cobalt nickel germanide (Co3NiGe4) (C2/m) by HSE06 => calculated band-gap energy 0.00 eV
CuAgSb2O4 (P1) by GW (G₀W₀@PBEsol) => calculated band-gap energy 2.14 eV
NbMoCr3C2 (Cm), +1% uniaxial strain along [001] by PBEsol (remark: doubtful: the average over energy may be far from the value at the Fermi level itself, and can even change the other way) => density of states N(E) averaged over approximately EF ± 0.2 eV 0.660 states/eV per atom
Ag3Cd2AsO6 (C2/m) by r²SCAN => ΘD (elastic) 280.2 K
BaSrNiSbO6 (F-43m), (001)-plane biaxial strain: +2% by PBEsol => E(ε) − E(0) 8.255 meV per atom, mean in-plane stress σ∥ (positive = tensile) 5.429 GPa
D1a WNi4 by PBEsol => cell volume per atom 11.3 Å³/atom [experimental value: volume = 11.67 Å³/atom (diffraction)]
Zr2MnIr2RuAl2 (P-4m2) by HSE06 (remark: doubtful) => ΔEf -0.89 eV/atom
CrFe2Ru intermetallic (I-4m2) by BEEF-vdW (remark: doubtful: it includes the strain energy of another functional's geometry) => ΔEf 0.17 eV/atom
magnesium molybdenum oxide (Mg2MoO5) (Cmcm) by r²SCAN => cell parameter a 3.827 Å, b-axis lattice constant 9.966 Å, cell length c 9.904 Å, calculated density 3.949 g/cc, average distance from each atom to its closest neighbor 1.926 Å, smallest first-neighbour distance of magnesium 2.004 Å
Xe (Fm-3m) by HSE06+D3 => ν_VRH 0.277
beryllium selenide (BeSe2) (Pnnm) by HSE06 => ΔEf -0.33 eV/atom
NaCl-type BaO, applied [001]–[110] shear of +4.5% by PBEsol => E(ε) − E(0) 4.595 meV per atom, tangential stress 1.563 GPa